Measurements on Co2ZrSn (Fm-3m) find a density of 8.99 g/cm³ (AlCu2Mn type, X-ray density). Within r2SCAN, Heusler Co2ZrSn (Fm-3m) is found to have a density ρ of 8.87 g/cm³, a ΔE vs. competing phases of -39 meV per atom, an atomization energy per atom of 5.00 eV/atom and a DOS(EF) of 0.19 per eV per atom.

Within r2SCAN, ScGa₂ (Imma) is found to have a r2SCAN square-wire resistivity ρ (w = 8 nm, T = 300 K, any SOC correction included) of 29.2 μΩ cm, an electron transport relaxation time τtr at 300 K (Drude model, r2SCAN, incl. any SOC correction) of 9.8 fs, a ρph(77 K) from Ziman's resistivity formula of 3.88 μΩ cm, a plasma frequency (r2SCAN, with any SOC correction) of 4.36 eV, a temperature coefficient of the phonon-limited resistivity at 300 K (r2SCAN, with any spin-orbit correction) of 0.365 % per K and a maximum-to-minimum directional resistivity ratio from r2SCAN with any spin-orbit coupling correction of 1.45.

Within r²SCAN+rVV10, RbBi₄Se₇ (C2/m) is found to have a formation energy from the elements of -0.6 eV/atom.

the CaBi₂Te₄ (0001) surface (R3̄m) was studied in r²SCAN+rVV10, where its valence band maximum below the vacuum level equals 5.8 eV.

α-tetraphosphorus pentasulfide was studied in r²SCAN+rVV10, where its net magnetic moment μ equals 0.0 μB/atom.

Within r2SCAN, SrIn₃ (P6₃/mmc) is found to have a net magnetic moment μ of 0.0 μB/atom.

the NaErTi₂O₆ (010) surface (Pmn2₁) was studied in r2SCAN (remark: 4f levels left out), where its valence band maximum below the vacuum level equals 6.9 eV.

Within r2SCAN, Ba₃Zn₂Ge₂ (Immm) is found to have a density ρ of 5.27 g/cm³, an atomization energy per atom of 2.94 eV/atom and a DOS(EF) of 0.421 per eV per atom.

Nd₂NiSb₄ (P4̄m2) was studied in the Hubbard-I limit (on PBEsol, with multiplets scaled to measurement), where its valency of the f-element ion within the Hubbard-I approximation equals 3 and its valence-band-to-f charge-transfer energy in the Hubbard-I approximation equals 2.4 eV.

Within Boltzmann equation in the hybrid HSE06, Cu2InGaTe4 (I-4) is found to have a relative coherence contribution to the lattice thermal conductivity at 300 K (BTE, HSE06) of 1.25 %, a ratio of largest to smallest principal lattice thermal conductivity at 300 K from the phonon Boltzmann equation at the HSE06 level of 1.00, a κL along the lowest-κ direction at 300 K (HSE06, BTE) of 7.07 W/m·K, a phonon ⟨Γ/ω⟩ at 300 K (HSE06, BTE) of 1.28 % and an average lattice thermal conductivity at 300 K (HSE06) of 7.07 W/m·K.

Zn₃Al₂S₆ (R3) was studied in r2SCAN, where its density ρ equals 3.22 g/cm³, its ΔE vs. competing phases equals 25 meV per atom and its atomization energy per atom equals 3.76 eV/atom.

CuSnON (Pmc2₁) was studied in HSE06, where its theoretical minimum direct band gap equals 2.06 eV, its density ρ equals 5.32 g/cm³ and its ΔE vs. competing phases equals 287 meV per atom.

Ag₂Au₃Zn₃ (P4mm) was studied in r²SCAN, with independent particles, where its 193 nm k value of the film equals 1.23 and its 193 nm refractive index (RI) of the film equals 1.26.

Within r²SCAN, from the elastic constants, CuHg2GaS4 (I-42m) is found to have a longitudinal elastic wave velocity of the polycrystalline aggregate of 3.98 km s⁻¹, a S-wave velocity VS of the polycrystalline aggregate of 1.89 km s⁻¹ and a Debye temperature θD calculated from elastic constants of 223 K.

CaMnSnO4 (Imma) was studied in r²SCAN+U, where its largest atomic magnetic moment equals 4.26 μB, its saturation magnetization equals 0.00 T and its FM stabilisation energy against the most favourable competing order equals -3 meV per magnetic atom.

Within r²SCAN+rVV10, the EuGe2-type calcium disilicide (011̄1) surface (P3̄m1) is found to have a specific surface energy of 0.8 J/m2.